Calculated properties

formula; symmetry; case; experimental value; method; remark; result
AuCu5Sn6; P-31m; (11-20) facet, 10.8 Å film; -; BLYP; -; density of states within about 0.2 eV of the Fermi level 0.424 states/eV per atom
AlLuSi; Cmcm; (100) facet, 7.9 Å film; -; DFT (PBEsol); -; surface energy 1.50 J/m²
AlGa3PSb3; Pmm2; Sb_{Al}⁰ defect, 32-atom cell; -; HISS+SOC; -; "theoretical widest gap near the Fermi level 0.907 eV; theoretical gap between filled and empty levels 0.907 eV"
AlGaS2Se; Cm; (010) facet, 7.5 Å film; -; r2SCAN meta-GGA; -; surface energy 0.41 J/m²
As6Rh7Yb4; Im-3m; -; a = 8.254 Å (X-ray diffraction); DFT (PBEsol); -; lattice constant a 8.252 Å
Hf3Ir2CuAl3; P-62m; -; -; HSE06 hybrid DFT; -; theoretical band gap 0.00 eV
NaSnF2Cl; P21/m; -; -; PET-MAD-S 1.6 (machine-learned potential); -; formation energy -2.30 eV per atom
Ir2Mo; -; (001) slab, about 11 Å thick ({0001} on the underlying hexagonal axes), with Co for the outermost Ir; -; r2SCAN meta-GGA; -; theoretical band gap 0.00 eV
AlSr3Zn3; P-1; Va_{Zn}⁰ defect (next to 1 Al and 1 Zn), 28-atom cell; -; HISS; -; density of states within about 0.4 eV of the Fermi level 0.571 states/eV per atom
AlCu4Zn; C2/m; (010) facet, 7.0 Å film; -; DFT-LDA; -; theoretical band gap 0.00 eV
baddeleyite-type NOTa; -; Cu_{Ta} defect, 1 in 8; -; N12; -; substitution energy 9.74 eV
Co3Sc4Zn; P4/mmm; Ag_{Zn} defect, 1 in 4; -; DFT (PBEsol); doubtful; substitution energy 0.10 eV
La2Ir2Pt2P3; I-4m2; (100) surface, 8.2 Å film; -; DFT (PBEsol); -; density of states within about 0.2 eV of the Fermi level 0.548 states/eV per atom
N5Sc4Y; R-3m; C_{N} defect (site 1 of 3), 1 in 15; -; DFT-LDA; doubtful: the moment doesn't fit the electron count, so bands are partly filled on this k-mesh; "net spin moment of the cell 0.686 μB; largest spin moment on one atom 0.344 μB"
TaAuAg; P4/nmm; (110) surface, 4.0 Å film; -; HSE06 hybrid DFT; -; density of states within about 0.2 eV of the Fermi level 0.455 states/eV per atom
BaPo; Fm-3m; Cs substituting for Ba, 1 in 16; -; DFT (PBEsol); -; substitution energy 2.58 eV
Al2BaPt; Cmcm; (001) facet, 7.3 Å film; -; rev-vdW-DF2; doubtful; density of states within about 0.2 eV of the Fermi level 0.732 states/eV per atom
HfPTi; P31m; Va_{P}⁰ defect (next to 6 Hf and 3 Ti), 27-atom cell; -; EV93; -; density of states within about 0.4 eV of the Fermi level 0.707 states/eV per atom
Ga2Mn2S5; P-3m1; Va_{Ga}⁰ defect, 36-atom cell, from the pure elements; -; r2SCAN+rVV10; not the ground state; formation energy 2.54 eV
PbCdSn2Se4; P2/m; neutral Sn-on-Cd antisite, 32-atom cell; -; r2SCAN meta-GGA; -; "mean outward shift of the defect site's first shell of neighbours 0.086 Å; largest shift of a host atom 0.120 Å"
InGa2N2As; P3m1; (11-20) surface, 5.3 Å film; -; HSE06 hybrid DFT; -; electron affinity 4.26 eV
B2Nb3; P4/mbm; -; -; HISS; -; density of states within about 0.4 eV of the Fermi level 0.221 states/eV per atom
CaNi2P4; Fddd; -; -; DFT (PBEsol); -; density of states within about 0.4 eV of the Fermi level 0.385 states/eV per atom
Cu2NiTi5; I4/mmm; -; -; HSE06 hybrid DFT; -; formation energy 0.07 eV per atom
GaAl3InBP6; Cm; -; -; r2SCAN meta-GGA; -; formation energy -0.44 eV per atom
Ni4P2Zr; P42/mnm; W_{Zr} defect, 1 in 4; -; PBEsol+DMFT; -; "largest lasting moment of a d shell in the paramagnet 0.075 μB; largest instantaneous moment of a d shell 0.995 μB"
Ta3VW4; P4/mmm; (110) facet, 11.2 Å film; -; DFT (PBEsol); -; surface energy 3.12 J/m²
N2Ti4Zr; R-3m; W_{Ti} defect (site 2 of 2), 1 in 16; -; r2SCAN meta-GGA; -; "lattice constant a 3.002 Å; lattice constant c 37.21 Å; mean distance from the doped site to its 3 nearest neighbours 2.094 Å; change in volume per atom -0.468 %"
NbPdSi; Pnma; (110) facet, 6.5 Å film; -; r2SCAN meta-GGA; -; "mean distance to the nearest neighbour 2.439 Å; distance between the film's outermost nuclei 5.642 Å; shortest distance between two atoms 2.317 Å"
As4La3Pd4Sr; C2/m; -; -; DFT (PBEsol); -; "longitudinal speed of sound in a polycrystal 4.349 km/s; transverse speed of sound in a polycrystal 2.250 km/s; elastic Debye temperature 267.9 K"
Br2Cl2MgRb2; I4/mmm; (100) facet, 10.0 Å film; -; HSE06 hybrid DFT; -; electron affinity 1.58 eV
beta-O2Se; -; Nb_{Se} defect (site 1 of 2), 1 in 8; -; rVV10; -; "net spin moment of the cell 1 μB; largest spin moment on one atom 0.400 μB"